1. rhombohedral Cd2SeTe (R3m), under biaxial strain of -3% in the (0001) plane: PET-OMat-S (machine-learned potential) (remark: without LO-TO splitting) highest phonon wavenumber at q = 0 (without LO–TO splitting) 169 cm-1
2. trigonal InAl2P3 (P3m1), +2.4% shear, axes [0001] and [1-100]: GGA-PBE conduction-band effective mass 0.37 m0
3. NbMoS4, freestanding sheet: DFT-LDA density of states within about 0.2 eV of the Fermi energy 0.516 states/eV per atom
4. rhombohedral Sn3Si7 (R3m), under biaxial strain of +0.75% in the (0001) plane: GGA-PBEsol density of states within about 0.2 eV of the Fermi energy 0.057 states/eV per atom, energy difference ΔE with respect to the unstrained lattice 1.207 meV atom⁻¹, mean biaxial stress (tension positive) 1.126 GPa
5. rhombohedral K4MnZn3F12 (R-3m): PBE+U length of lattice vector a 5.969 Å, c-axis lattice parameter 30.00 Å
6. PbSiC2 (P63mc): PBE+D3 (remark: without LO-TO splitting) highest phonon wavenumber at q = 0 (without LO–TO splitting) 878 cm-1
7. SnGeSe2, freestanding sheet: GGA-PBE (remark: doubtful) electron affinity 3.4 eV
8. monoclinic ZnCd3S4 (Cm): GLLB-SC computed direct band gap 2.610 eV
9. Na3PAs2Br2 (Fmm2): GW (G0W0 from PBE) computed direct band gap 2.145 eV
10. trigonal InAl4GaN6 (P3m1), under biaxial strain of +3% in the (10-10) plane: GGA-PBE conduction-band effective mass 0.31 m0
11. trigonal GeSiC2 (P3m1): GGA-PBEsol softest optical mode frequency at q = 0 (negative if unstable) 132.4 cm-1, mean clamped-ion dielectric constant 7.568
12. rhombohedral KS3I (R3m): MACE-MPA-0 (machine-learned potential) volume per atom 37 Å^3/atom
13. monoclinic CoPd (Pm), +4.5% shear, axes [001] and [010]: GGA-PBEsol density of states within about 0.2 eV of the Fermi energy 1.032 states/eV per atom, spin polarization P close to the Fermi level -70.82 %, maximum atom-resolved spin moment 1.916 μB, energy difference ΔE with respect to the unstrained lattice 5.353 meV atom⁻¹, shear stress σs 2.986 GPa [measured: unstrained CoPd (phase not stated): ordered moment 2 μB (for Co, neutron diffraction)]
14. GeSi4C5 (Cm), +3% uniaxial strain along [010]: PET-OMAD-S (machine-learned potential) energy difference ΔE with respect to the unstrained lattice 11.55 meV atom⁻¹, uniaxial stress (+ tensile, − compressive) 11.56 GPa
15. 18H-SiC, under biaxial strain of +2% in the (11-20) plane: PET-MAD-S 1.6 (machine-learned potential) energy difference ΔE with respect to the unstrained lattice 12.77 meV atom⁻¹, mean biaxial stress (tension positive) 9.653 GPa
16. alpha-quartz SiO2 (P3221): r²SCAN incompressibility 38 GPa [measured: bulk modulus 36.6 GPa (quartz, isotropic polycrystalline average)]
17. Ca3Ru2O7 (I4/mmm), on the lattice of Sr3Ru2O7: GGA-PBEsol density of states within about 0.4 eV of the Fermi energy 0.506 states/eV per atom, spin polarization P close to the Fermi level -10.60 %
18. tetragonal W4VN5 (I4/m), external pressure of 4.5 GPa: MACE-MPA-0 (machine-learned potential) volume per atom 10 Å^3/atom
19. trigonal InGaSb2 (P3m1): PET-OMat-S (machine-learned potential) volume per atom 33 Å^3/atom
20. rock salt InTe: GGA-PBE length of lattice vector a 6.264 Å, D_calc 6.551 g/cm3, nearest-neighbor distance averaged over all atoms 3.132 Å [measured: a = 6.177 Å (298 K); InTe (tetragonal, I4/mcm): density 6.29 g/cm³]
21. SnGeTe2 (C2/m), R-3m order: GGA-PBE total energy with respect to the C2/m-ordered phase -10.64 meV atom⁻¹
22. trigonal MgZnO2 (P3m1): rigid-ion Morse (force field) total-energy difference E − E_Amm2 94.40 meV atom⁻¹
23. Ge2BiSbTe5 (Cm), +2% biaxial strain in the (010) plane: GGA-PBE computed bandgap 0.2 eV
24. L10 NiFe: EAM (force field) volume per atom 11 Å^3/atom [measured: volume 11.49 Å³/atom (diffraction)]
25. orthorhombic CrAl2B2 (Imm2): MACE-MPA-0 (machine-learned potential) (remark: doubtful: it relaxed to a cell whose proportions differ from the given one's by over 8%) softest optical mode frequency at q = 0 (negative if unstable) 139.4 cm-1
26. tetragonal Li2NiH4 (I4/mmm): GW (G0W0 from PBE) computed direct band gap 1.755 eV
27. monoclinic CdSnSi2O7 (C2): HSE06@PBE computed direct band gap 4.841 eV
28. GaS, freestanding sheet, uniaxial strain of +1.6% in the sheet plane, transverse to the shortest primitive vector: r²SCAN (remark: without LO-TO splitting) highest phonon wavenumber at q = 0 (without LO–TO splitting) 370 cm-1
29. YScSn (I4/mmm): PET-OMat-S (machine-learned potential) softest optical mode frequency at q = 0 (negative if unstable) 76.21 cm-1
30. rhombohedral K2Sn2O3: SevenNet-0 (machine-learned potential) volume per atom 23 Å^3/atom [measured: volume 21.28 Å³/atom (diffraction)]
31. Bi4Te3Se3, freestanding sheet, in-plane εxx = εyy = +0.75%: RPBE conduction-band effective mass 0.10 m0
32. ScInN2 (R-3m), -4.5% uniaxial strain along [0001], other dimensions held: GGA-PBEsol energy difference ΔE with respect to the unstrained lattice 27.94 meV atom⁻¹, uniaxial stress (+ tensile, − compressive) -17.12 GPa